Calculated properties

1. kieserite (H<sub>2</sub>MgO<sub>5</sub>S): SevenNet-l3i5 (machine-learned potential) volume 10.3 Å³/atom; vs measured: volume = 9.89 Å³/atom (diffraction)